Q: What does PBEsol+SOC give for Gd2CuO4 in I4/mmm?
A: The computed band gap E_g is 0.00 eV.
Measurements on Gd2CuO4 (I4/mmm) find a band gap of 1.41 eV (powder, diffuse reflectance).